Computed values

formula & space group & theory & result & measured \\
\hline
B2 ScRh & - & DFT (PBE) & lattice parameter a 3.229 Å & a = 3.206 Å (experimental lattice constant quoted from earlier work) \\
NaIn(TeO$_3$)$_2$ & Pbca & PBE0 & calculated E$_{gap}$ 5.13 eV & - \\
La2O2(SO4) & C2/c & vdW-DF-cx & longitudinal sound speed 5.51 km/s; transverse speed of sound 2.77 km/s; Θ$_D$ 386 K & Debye temperature 360 K (powder, calorimetric, common value for Y, La, Eu compounds, ±50 K) \\
ReO3-type ScF$_3$ & - & rev-vdW-DF2 & lattice parameter a 4.043 Å & a = 4.01 Å (cubic, A-site-vacant perovskite) \\